Simulation summary

Calculations on Ga4P2AsSb (Pmm2) with GFN1-xTB (tight binding) yield a cell volume per atom of 24.3 Å3/atom. With PET-OMat-S (machine-learned potential), we obtain for D019 GaTi3 (P6_3/mmc) (biaxially strained by +0.75% in the (0001) plane) a cell volume per atom of 16.5 Å3/atom. Measurements on unstrained GaTi3 (P63/mmc) find a volume of 16.54 Å³/atom (diffraction). Calculations on ordered Al0.5Ga1.5O3 (R3) (biaxially strained by -1% in the (0001) plane) with PBE+D3 yield a cell volume per atom of 9.5 Å3/atom. With Stillinger-Weber (force field), we obtain for CdS (R3m) (initialized in form 1 of R3m) a cell volume per atom of 24.8 Å3/atom. As measured, CdS (F-43m) has a volume of 24.81 Å³/atom (diffraction). With PBEsol+D3, we obtain for cubic CsGeBr3 a cell volume per atom of 32.2 Å3/atom. Calculations on Ti3Sr2BaO9 (P-3m1) with MACE-MPA-0 (machine-learned potential) yield a cell volume per atom of 12.6 Å3/atom. Calculations on ordered CdSe0.2Te0.8 (I-4) with DFT (PBEsol) yield a cell volume per atom of 32.9 Å3/atom. Calculations on WNbCsO6 (Imma) (biaxially strained by +4.5% in the (100) plane) with PET-OMat-S (machine-learned potential) yield a cell volume per atom of 17.6 Å3/atom.